At the HISS level, an In dopant on a Bi site (In_Bi) in rhombohedral Ba₂BiO₆Ta (1 in 4) shows a computed widest gap in the density of states around E_F of 4.140 eV and a computed electronic gap between occupied and empty levels of 4.140 eV. Experiment gives Ba2BiO6Ta (R-3) a band gap of 3.2 eV (film, 40 nm, optical absorption).

According to HSE06, a Na dopant on a Ca site (Na_Ca) in CaPbSr [Pnma, No. 62] (25% Na) has a computed widest gap in the density of states around E_F of 0.621 eV and a computed electronic gap between occupied and empty levels of 0.000 eV.

At the HSE03 level, a Cl dopant on an O site (Cl_O) (3-fold site) in a sheet of MnMoO₆Te (1 in 24) (remark: not the ground state; doubtful) shows a computed widest gap in the density of states around E_F of 1.378 eV.

At the r2SCAN level, a Hf dopant on a W site (Hf_W) in O₃W [P4/nmm, No. 129] (25% Hf) (remark: doubtful: the cells may be in different spin or electronic states, so their differences needn't come from the stated change) shows a computed widest gap in the density of states around E_F of 1.787 eV. As measured, undoped O3W (phase not stated) has a band gap of 2.8 eV (orthorhombic).

According to DD-r²SCANH, a Ca dopant on a Sr site (Ca_Sr) (4-fold site) in CuInO₃SSr₂ [P4/nmm, No. 129] (1 in 8) has a computed widest gap in the density of states around E_F of 2.413 eV and a computed electronic gap between occupied and empty levels of 2.413 eV. Experiment gives undoped CuInO3SSr2 (P4/nmm) a band gap of 2.29 eV (powder, diffuse reflectance).

At the HISS level, a neutral vacant S site (Va_S) (site 6 of 7) in a sheet of Mo₃Nb₂S₇Se₃ (30-atom cell) shows a computed widest gap in the density of states around E_F of 0.805 eV and a computed electronic gap between occupied and empty levels of 0.322 eV.

According to PBEsol, a neutral Mn-on-Tl antisite (Mn_Tl) in CdF₆MnTl₂ [Fm-3m, No. 225] (30-atom cell) (remark: doubtful: two programs disagree under PBEsol) has a computed widest gap in the density of states around E_F of 0.540 eV and a computed electronic gap between occupied and empty levels of 0.000 eV.

According to HSE06, Cd₂Mg₂S₃Se [R3m, No. 160] has a computed widest gap in the density of states around E_F of 2.261 eV and a computed electronic gap between occupied and empty levels of 2.261 eV.

According to r2SCAN, a Mg dopant on a Tl site (Mg_Tl) in HgI₄SnTl₂ [C2/m, No. 12] (25% Mg) (remark: doubtful: the cells may differ in a second way, such as a distortion that only some of them made, so their differences needn't come from the stated change) has a computed widest gap in the density of states around E_F of 1.493 eV and a computed electronic gap between occupied and empty levels of 0.625 eV.

At the AM05 level, S₂SeTeZn₄ [P3m1, No. 156] shows a computed widest gap in the density of states around E_F of 0.300 eV and a computed electronic gap between occupied and empty levels of 0.300 eV.

At the HSE06 level, MgCd5Se6 [R3] shows a computed widest gap in the density of states around E_F of 1.887 eV and a computed electronic gap between occupied and empty levels of 1.887 eV.

According to HSE06+D3(BJ), a Te dopant on a S site (Te_S) (site 6 of 6) in HfS₃SeTi [Cm, No. 8] (1 in 18) has a computed widest gap in the density of states around E_F of 0.817 eV and a computed electronic gap between occupied and empty levels of 0.817 eV.

At the DSH level, MgTe [R-3m, No. 166] shows a computed widest gap in the density of states around E_F of 3.335 eV and a computed electronic gap between occupied and empty levels of 3.335 eV. Experimentally, MgTe (F-43m) has a band gap of 3.6 eV.

At the DD-r²SCANH level, a Mg dopant on a Sr site (Mg_Sr) (4-fold site) in HfO₃Sr [Cmcm, No. 63] (1 in 8) shows a computed widest gap in the density of states around E_F of 6.827 eV and a computed electronic gap between occupied and empty levels of 6.827 eV. As measured, undoped HfO3Sr (cubic perovskite, Pm-3m) has a band gap of 6.1 eV.

At the PBE0 level, a Cl dopant on a Se site (Cl_Se) (site 2 of 2) in SSe₂ [P2₁, No. 4] (1 in 24) (remark: doubtful) shows a computed widest gap in the density of states around E_F of 1.650 eV.

At the DD-r²SCANH level, a Ba dopant on a K site (Ba_K) in CdCsKPb [Ama2, No. 40] (25% Ba) shows a computed widest gap in the density of states around E_F of 0.411 eV and a computed electronic gap between occupied and empty levels of 0.000 eV.

According to HSE06, a Ga dopant on a Fe site (Ga_Fe) in Cs₄FeO₃ [P-1, No. 2] (1 in 4) has a computed widest gap in the density of states around E_F of 0.928 eV, a computed electronic gap between occupied and empty levels of 0.928 eV, a total magnetization of the cell of 13 Bohr magnetons and a largest atomic spin magnetic moment of 3.417 Bohr magnetons.

According to r2SCAN, Sb substituting for S (2-fold site) in In5As3S3 [Pm] (1 in 9) has a computed widest gap in the density of states around E_F of 0.458 eV and a computed electronic gap between occupied and empty levels of 0.000 eV.

According to r2SCAN, Zn substituting for Hg (2-fold site) in Hg3PI3 [Pm] (1 in 12) has a computed widest gap in the density of states around E_F of 1.148 eV and a computed electronic gap between occupied and empty levels of 1.148 eV.

According to LDA, alpha-Cl₉Cs₃Sb₂ [P-3m1, No. 164] has a computed widest gap in the density of states around E_F of 2.221 eV and a computed electronic gap between occupied and empty levels of 2.221 eV. When it is measured, the optical gap is 2.96 eV (powder, absorption edge).

At the HSE06 level, a S dopant on a Cl site (S_Cl) in Cl₄Cs₂O₂Os [I4/mmm, No. 139] (25% S) shows a computed widest gap in the density of states around E_F of 1.965 eV, a computed electronic gap between occupied and empty levels of 1.965 eV, a total magnetization of the cell of 1 Bohr magnetons and a largest atomic spin magnetic moment of 0.446 Bohr magnetons.

At the r2SCAN level, Li₂S₃Sn [C2/c, No. 15] shows a computed widest gap in the density of states around E_F of 1.839 eV and a computed electronic gap between occupied and empty levels of 1.839 eV. Experimentally, it has a band gap of 2.38 eV.

According to HSE06, a Ca dopant on an Ag site (Ca_Ag) in stannite Ag₂S₄SnZn (1 in 8) has a computed widest gap in the density of states around E_F of 1.164 eV and a computed electronic gap between occupied and empty levels of 0.000 eV.

At the HSE06+D3(BJ) level, an In dopant on a Hf site (In_Hf) in CdI2-type HfSe₂ (5.56% In) shows a computed widest gap in the density of states around E_F of 0.680 eV and a computed electronic gap between occupied and empty levels of 0.000 eV. In the lab, HfSe2 (P-3m1) shows a band gap of 1.13 eV (n-type).

At the HSE06 level, an In dopant on a Zr site (In_Zr) in a sheet of PtSSe₃Zr (1 in 6) shows a computed widest gap in the density of states around E_F of 1.322 eV and a computed electronic gap between occupied and empty levels of 0.000 eV.

According to DD-RSH-CAM, w-BN [P6₃mc, No. 186] has a computed widest gap in the density of states around E_F of 7.605 eV and a computed electronic gap between occupied and empty levels of 7.605 eV. Experimentally, BN (hexagonal, P63/mmc) has a band gap of 5.97 eV (single crystal).

According to HSE06, Mg substituting for Ba (site 1 of 2) in BaTiO3 [C2221] (1 in 6) has a computed widest gap in the density of states around E_F of 4.106 eV and a computed electronic gap between occupied and empty levels of 4.106 eV. Measurements on BaTiO3 (P4mm) find a band gap of 3.3 eV (n-type).

At the LC-ωPBE level, a Ge dopant on an Al site (Ge_Al) (4-fold site) in theta-Al₂O₃ (1 in 24) (remark: doubtful) shows a computed widest gap in the density of states around E_F of 7.082 eV. As measured, undoped Al2O3 (θ, C2/m) has a band gap of 7.4 eV.

According to r²SCAN+D3(BJ), a neutral vacant S site (Va_S) (site 3 of 7) in Hf₃S₇SeTi [Cm, No. 8] (36-atom cell) has a computed widest gap in the density of states around E_F of 0.806 eV and a computed electronic gap between occupied and empty levels of 0.073 eV.

At the r²SCAN-L level, a neutral Ti-on-Te antisite in a sheet of ZrTiSe2Te2 (36-atom cell) shows a computed widest gap in the density of states around E_F of 0.220 eV and a computed electronic gap between occupied and empty levels of 0.067 eV.

At the DD-r²SCANH level, a neutral vacant Bi site (Va_Bi) in Al₂Bi₂O₇Sr [R32, No. 155] (48-atom cell) shows a computed widest gap in the density of states around E_F of 4.109 eV, a computed electronic gap between occupied and empty levels of 4.109 eV, a total magnetization of the cell of 3 Bohr magnetons and a largest atomic spin magnetic moment of 0.793 Bohr magnetons.

At the HISS level, Mo substituting for Zn in kesterite Cu2ZnGeS4 [I-4] (1 in 4) (remark: doubtful) shows a computed widest gap in the density of states around E_F of 1.104 eV. As measured, undoped Cu2ZnGeS4 (I-4) has a band gap of 2.07 eV (300 K, optical transmission).